First-principles data

CeRhIn5 in P4/mmm | revPBE+D3 | magnetic moment: 0.12 μB per atom
C15 HfCo2 | AM05 | volume per atom: 12.9 Å³/atom; vs observed: volume 13.68 Å³/atom (diffraction)
thallous telluride (Tl2Te) in C2/c, #15 | vdW-DF-cx | unit-cell edge length a: 15.660 Å | unit-cell edge length b: 8.921 Å | lattice constant c: 31.049 Å | interaxial angle β: 100.75 deg
Na2ZnSn2S6 in Fdd2, #43, on the r2SCAN+rVV10 structure | r2SCAN0 | calculated band gap: 3.77 eV; vs observed: band gap 2.71 eV (orthorhombic)